First-principles data

## w-AlN, -1% equibiaxial strain in (0001)
GW (G0W0 from PBE) results
calculated bandgap: 6.0 eV
experiment: unstrained AlN (adamantine, P63mc): band gap = 6.2 eV (300 K)

## AlBN2 in R3m, rhombohedral, -1.6% equibiaxial strain in (0001)
DFT-LDA results
calculated bandgap: 2.9 eV

## Ga4P3Sb in P-43m, cubic
GGA-PBE results
calculated bandgap: 0.4 eV

## zinc-blende SZn, +1.5% equibiaxial strain in (001)
WC results
calculated bandgap: 1.9 eV
experiment: unstrained SZn (zinc blende, F-43m): band gap = 3.68 eV (direct, bulk)

## zinc-blende GaP in F-43m
HSE06@PBE results
calculated bandgap: 2.2 eV
experiment: band gap = 2.26 eV (approximate)

## Al in Fm-3m, cubic, P = 2.5 GPa
GGA-PBE results
calculated bandgap: 0.0 eV
experiment: Al (Fm-3m) at ambient pressure: band gap = 0 eV (a metal, no gap)

## TiNbN2 in P-6m2, on the lattice of TiMoN2
AM05 results
calculated bandgap: 0.0 eV

## rock-salt SSr, uniaxial [001] strain of +1%, laterally clamped
GW (G0W0 from PBE) results
calculated bandgap: 3.9 eV
experiment: unstrained SSr (Fm-3m): band gap = 4.32 eV (an indirect gap, at an unstated temperature)